First-principles data

Task: estimate the r2SCAN meta-GGA result for orthorhombic TlIn₃SbBi₃ (Amm2, #38) ((001) plane strained biaxially by +3%, remaining dimensions unchanged).
Answer: electronic density of states near the Fermi level (within about 0.2 eV) 0.367 states/eV per atom, E_strain 13.94 meV/atom and average in-plane stress (tensile positive) 2.267 GPa

Q: What does RPBE give for hexagonal BaSi₂ (P6/mmm, #191) (1 GPa) (remark: without LO-TO splitting)?
A: The highest Γ-point phonon frequency is 386 cm⁻¹.
Measurements on BaSi2 (orthorhombic, Pnma) find a highest zone-centre phonon of 486 cm⁻¹ (film, Raman microscopy).

Task: estimate the PET-MAD-S 1.6+D3(BJ) (machine-learned potential) result for wurtzite ZnO.
Answer: Voigt–Reuss–Hill shear modulus 39.95 GPa, Young's modulus E in the Hill approximation 110.2 GPa, energy difference ΔE with respect to the zincblende phase -7.06 meV/atom, Poisson's ratio (Hill) 0.379, longitudinal acoustic velocity (polycrystalline average) 5.946 km s⁻¹ and transverse acoustic velocity vT in polycrystalline form 2.629 km s⁻¹
Experiment gives it a shear modulus of 46 GPa (wurtzite, single crystal, average computed from measured stiffnesses), a Young's modulus of 123 GPa (298 K, isotropic average from single-crystal elastic constants), a Poisson's ratio of 0.356 (wurtzite, single crystal, average computed from measured stiffnesses), a longitudinal speed of sound of 6.4 km/s (zincite) and a transverse speed of sound of 2.86 km/s (298 K).

Q: What does PET-OMat-S (machine-learned potential) give for In3GaSbAs3 (Pm) (-2.25% biaxial strain in the (001) plane)?
A: The volume is 29.0 Å³/atom.

Task: estimate the optB88-vdW result for a freestanding sheet of InBi₂SbTe₆ (remark: doubtful).
Answer: EA 4.68 eV

Task: estimate the DFT (PBEsol) result for orthorhombic Zr₂SrBaO₆ (Pmm2, #25) (3 GPa).
Answer: me* 0.48 m0

Task: estimate the DFT (PBEsol) result for a freestanding sheet of PtTiSe₄.
Answer: E_form -0.65 eV/atom

Q: What does DFT (PBE) give for tetragonal BiScPb₂O₆ (P4/mmm, #123)?
A: The crystallographic density Dx is 8.605 g/cc, the average nearest-neighbor distance ⟨dNN⟩ is 2.227 Å, the a-axis lattice constant is 4.201 Å, the unit-cell edge length c is 8.358 Å and the mean distance d_avg of the 12 nearest atoms from the Pb site is 2.976 Å.

Task: estimate the RPBE result for cubic BaZrO3 (Pm-3m) (-1% uniaxial strain along [111]).
Answer: volume 15.4 Å³/atom
Measurements on unstrained BaZrO3 (Pm-3m) find a volume of 14.73 Å³/atom (diffraction).

Task: estimate the DFT (PBE) result for L12 AlFe₃.
Answer: electronic density of states near the Fermi level (within about 0.2 eV) 0.500 states/eV per atom, Fermi velocity averaged over the Fermi surface 2.910 10⁵ m/s, near-EF spin polarization -40.11 % and max. atomic spin moment ms 2.346 μ_B
Measurements on AlFe3 (DO3, Fm-3m) find an ordered moment of 2.18 μB (for Fe, 300 K, Fe_II site, spin moment, corrected to perfect atomic order).

Task: estimate the r2SCAN meta-GGA result for B2 ScRu.
Answer: electronic density of states near the Fermi level (within about 0.2 eV) 0.824 states/eV per atom and Fermi velocity averaged over the Fermi surface 5.660 10⁵ m/s

Task: estimate the TPSS result for tetragonal Hf₂SrBaO₆ (P4/mmm, #123) (4.5 GPa).
Answer: me* 0.46 m0

Q: What does DFT-LDA give for Zn7GeO8 (Cm)?
A: The computed Eg is 0.26 eV.

Task: estimate the PET-OMat-S (machine-learned potential) result for cubic K₂S (Fm-3m, #225).
Answer: volume 34.7 Å³/atom
As measured, it has a volume of 33.65 Å³/atom (diffraction).

Task: estimate the rev-vdW-DF2 result for GeSb2SeTe3 (R3m) (-0.75% uniaxial strain along [11-20]).
Answer: a-axis lattice constant 4.223 Å, unit-cell edge length c 40.55 Å, crystallographic density Dx 6.219 g/cc, average nearest-neighbor distance ⟨dNN⟩ 2.931 Å, min. Se–1NN distance 2.863 Å and first-shell Se bond distance (max.) 3.130 Å

Q: What does r2SCAN meta-GGA give for Sc3Ga5BAl3N12 (P31m) (-3% biaxial strain in the (10-10) plane, other dimensions held)?
A: The E_strain is 29.87 meV/atom and the average in-plane stress (tensile positive) is -14.86 GPa.

Q: What does SevenNet-0 (machine-learned potential) give for CeSb (Fm-3m) (-1% biaxial strain in the (001) plane)?
A: The volume is 31.8 Å³/atom.

Q: What does DFT (PBE) give for GeSiO4 (F-43m)?
A: The E_form is -2.01 eV/atom.

Task: estimate the LDA (VWN) result for rhombohedral GaBSb₂ (R3m, #160) (lattice fixed to that of InBSb₂).
Answer: electronic density of states near the Fermi level (within about 0.2 eV) 0.122 states/eV per atom

Q: What does MACE-MPA-0 (machine-learned potential) give for ScSn3As4 (Pm-3m)?
A: The Voigt–Reuss–Hill shear modulus is 34.69 GPa, the Young's modulus E in the Hill approximation is 89.81 GPa, the elastic tensor component C11 is 160.7 GPa, the elastic tensor component C12 is 28.82 GPa and the elastic tensor component C44 is 21.90 GPa.

Q: What does DFT (PBE) give for TiNiSi3 (Cmmm)?
A: The volume is 14.4 Å³/atom.

Q: What does PW91 give for NiWO4 (P2/c) (+1.5% biaxial strain in the (001) plane, other dimensions held)?
A: The hole conductivity effective mass (directional harmonic mean) is 2.423 m0 and the max. atomic spin moment ms is 1.568 μ_B.
In the lab, NiWO4 (P2/c) shows an ordered moment of 2.25 μB (for Ni, by neutron diffraction, on a single crystal).

Task: estimate the PET-OMat-S (machine-learned potential) result for Fe5CoB6 (Amm2).
Answer: lowest optical-branch frequency at the BZ center (negative for an imaginary mode) 161.5 cm⁻¹

Q: What does PET-OMAD-S (machine-learned potential) give for zinc blende BiGa?
A: The Voigt–Reuss–Hill shear modulus is 15.12 GPa, the Young's modulus E in the Hill approximation is 40.17 GPa, the elastic tensor component C11 is 50.71 GPa, the elastic tensor component C12 is 33.31 GPa, the elastic tensor component C44 is 21.88 GPa and the Poisson's ratio (Hill) is 0.329.

Q: What does r2SCAN meta-GGA give for tetragonal TaZrBa₂O₆ (P4/mmm, #123)?
A: The electronic density of states near the Fermi level (within about 0.2 eV) is 0.196 states/eV per atom.

Q: What does DFT-LDA give for monoclinic Sc₂Sb₂SeTe₅ (Cm, #8)?
A: The volume is 28.0 Å³/atom.

Task: estimate the LDA (VWN) result for rhombohedral In₂Cu₃Ni₃ (R-3m, #166).
Answer: electronic density of states near the Fermi level (within about 0.2 eV) 0.535 states/eV per atom

Task: estimate the MACE-MPA-0+D3(BJ) (machine-learned potential) result for cubic In₃CaNaP₄ (P-43m, #215).
Answer: longitudinal acoustic velocity (polycrystalline average) 4.474 km s⁻¹, transverse acoustic velocity vT in polycrystalline form 2.039 km s⁻¹ and Debye temperature (elastic) 230.5 K

Task: estimate the DFT (PBE) result for tetragonal Ni₄CoB₂Si (I4/mcm, #140).
Answer: max. atomic spin moment ms 0.000 μ_B

Task: estimate the MACE-MPA-0 (machine-learned potential) result for SiGe (Pm) (-2% uniaxial strain along [001]).
Answer: E_strain 3.241 meV/atom and uniaxial stress σ (positive in tension) -2.378 GPa

Q: What does WC give for a freestanding sheet of TiSe₂?
A: The electronic density of states near the Fermi level (within about 0.2 eV) is 0.274 states/eV per atom.

Q: What does PET-OMat-S (machine-learned potential) give for a freestanding sheet of Ge₂SSe (+2% in-plane biaxial strain) (remark: doubtful: it relaxed to a cell whose proportions differ from the given one's by over 8%; without LO-TO splitting)?
A: The highest Γ-point phonon frequency is 305 cm⁻¹.